{"formula": "Ti2CN", "sg": "P-3m1", "xc": "LDA", "calculated E_g [eV]": 0.00}
{"formula": "tetragonal ordered Sc0.6Al0.4N", "sg": "I4/mmm", "case": "(110) slab, 4.3 Å slab", "xc": "GGA-PBEsol", "calculated E_g [eV]": 1.17}
{"formula": "low cristobalite (silicon(IV) oxide)", "case": "(100) slab, 7.6 Å slab", "experimental value": "bulk SiO2 (phase not stated): band gap = 8.8 eV (approximate value)", "xc": "PBE0@PBE", "calculated E_g [eV]": 8.28}
{"formula": "In4PAs2Sb", "sg": "Pm", "xc": "GGA-PBEsol", "calculated E_g [eV]": 0.00}
{"formula": "W3S4Se2", "sg": "Cm", "case": "sheet, 1 layer", "xc": "PBE+D3(BJ)", "calculated E_g [eV]": 1.79}
{"formula": "tetragonal Hf2Au", "sg": "I4/mmm", "xc": "GGA-PBEsol", "calculated E_g [eV]": 0.00}
{"formula": "AlTaO4", "sg": "Pbcn", "case": "(010) surface, 5.7 Å film", "xc": "PBE0@PBE", "calculated E_g [eV]": 6.96}
{"formula": "tetradymite-type Sb2SeTe2", "sg": "R-3m", "case": "sheet, 2 layers", "experimental value": "bulk Sb2SeTe2 (R-3m): band gap = 0.34 eV (296 K, optical transmission)", "xc": "LDA", "calculated E_g [eV]": 0.34}
{"formula": "zinc-blende cadmium monoxide", "case": "(110) slab, 9.0 Å slab", "experimental value": "bulk CdO (Fm-3m): optical gap = 2.3 eV", "xc": "LDA", "calculated E_g [eV]": 0.52}
{"formula": "monoclinic ordered Cs0.5Rb0.5GaS2", "sg": "C2", "xc": "r2SCAN0", "calculated E_g [eV]": 5.22}
{"formula": "orthorhombic ordered Sc0.5Ga0.5N", "sg": "Pmmn", "case": "(010) slab, 9.0 Å slab", "xc": "GGA-PBE", "calculated E_g [eV]": 1.58}
{"formula": "cubic Pb4C3Sn", "sg": "P-43m", "xc": "GGA-PBE", "calculated E_g [eV]": 0.00}
{"formula": "orthorhombic ordered In0.5Ga0.5S", "sg": "Pmn21", "case": "(100) slab, 3.8 Å slab", "xc": "r²SCAN", "calculated E_g [eV]": 2.19}
{"formula": "tetragonal K5Ca2Bi3", "sg": "I4/mmm", "case": "(100) slab, 11.3 Å slab", "xc": "GGA-PBE", "remark": "doubtful: the gap is so narrow that the bands may be crossed or inverted", "calculated E_g [eV]": 0.04}
{"formula": "Al2SeS", "sg": "P63mc", "case": "sheet, 1 layer", "xc": "HSE06@PBE", "calculated E_g [eV]": 2.83}
{"formula": "hexagonal In3Sr", "sg": "P63/mmc", "case": "(0001) slab, 5.0 Å slab", "xc": "PBE+D3(BJ)", "calculated E_g [eV]": 0.00}
{"formula": "tetragonal barium iron arsenide", "sg": "I4/mmm", "case": "(101) slab, 11.4 Å slab", "experimental value": "bulk BaFe2As2 (phase not stated): band gap = 0 eV (a metal, no gap)", "xc": "GGA-PBE", "remark": "doubtful", "calculated E_g [eV]": 0.00}
{"formula": "monoclinic ordered Mg0.25Zn0.75O", "sg": "Pm", "experimental value": "Mg0.25Zn0.75O (alloy, P63mc): band gap = 3.83 eV (film, optical absorption)", "xc": "GGA-PBE", "calculated E_g [eV]": 1.33}
{"formula": "monoclinic MoTeSe", "sg": "C2/m", "xc": "rev-vdW-DF2", "calculated E_g [eV]": 0.75}
{"formula": "MgTe3", "sg": "P-421m", "case": "(100) surface, 3.9 Å film", "xc": "HSE", "calculated E_g [eV]": 1.62}
{"formula": "wurtzite gallium monoarsenide", "sg": "P63mc", "case": "(11-20) slab, 8.0 Å slab", "experimental value": "bulk GaAs (zincblende, F-43m): band gap = 1.43 eV", "xc": "GGA-PBEsol", "calculated E_g [eV]": 1.38}
{"formula": "GaS (gallium monosulfide)", "case": "sheet", "xc": "GLLB-SC", "calculated E_g [eV]": 3.77}
{"formula": "C54-titanium disilicide", "case": "(001) slab, 12.7 Å slab", "experimental value": "bulk TiSi2 (Fddd): band gap = 0 eV (a metal, no gap)", "xc": "AM05", "calculated E_g [eV]": 0.00}
{"formula": "trigonal ordered Sn0.5Si1.5GeC", "sg": "P3m1", "case": "(11-20) slab, 9.1 Å slab", "xc": "GGA-PBE", "remark": "doubtful: the gap is so narrow that the bands may be crossed or inverted", "calculated E_g [eV]": 0.04}
{"formula": "rhombohedral GeSb2Se2Te2", "sg": "R3m", "case": "sheet, 2-layer stack", "xc": "HSE", "calculated E_g [eV]": 0.31}
{"formula": "2H-plumbous iodide", "experimental value": "band gap = 2.57 eV (hexagonal)", "xc": "r2SCAN+rVV10", "calculated E_g [eV]": 2.60}
{"formula": "rhombohedral ScCl3 (scandium trichloride)", "sg": "R-3", "xc": "HSE", "calculated E_g [eV]": 5.20}
{"formula": "rhombohedral ordered AlP0.5Sb0.5", "sg": "R3m", "case": "(11-20) slab, 8.2 Å slab", "xc": "GGA-PBEsol", "calculated E_g [eV]": 0.83}
{"formula": "HgMg4Te5", "sg": "I-4", "xc": "RPBE", "calculated E_g [eV]": 1.73}
{"formula": "In6Al5GaS6Se6", "sg": "P31m", "xc": "PBE0@PBE", "calculated E_g [eV]": 2.57}
{"formula": "monoclinic Cd2Sn3O8", "sg": "C2/m", "case": "(110) slab, 10.9 Å slab", "xc": "PBE0@PBE", "calculated E_g [eV]": 3.34}
{"formula": "orthorhombic MgZnSiS4", "sg": "Imma", "xc": "HSE06+D3(BJ)", "calculated E_g [eV]": 1.37}